Simulation summary

BaIBr (barium bromoiodide) (#62)
functional: DD-r2SCANH
computed E_gap: 5.55 eV
experiment: band gap = 5.58 eV (measured exciton peak)

CaTi2Pt3 (P4/mmm)
functional: PBEsol
electronic density of states near the Fermi level (within about 0.2 eV): 0.978 states/eV per atom

Sc2AlN3 (#71)
functional: PBEsol
longest center-to-vertex distance in the N coordination polyhedron: 2.229 angstrom

HfZrZn2Cu2Al2 (#115)
functional: r2SCAN+SOC
atomic volume: 15.4 Å³ per atom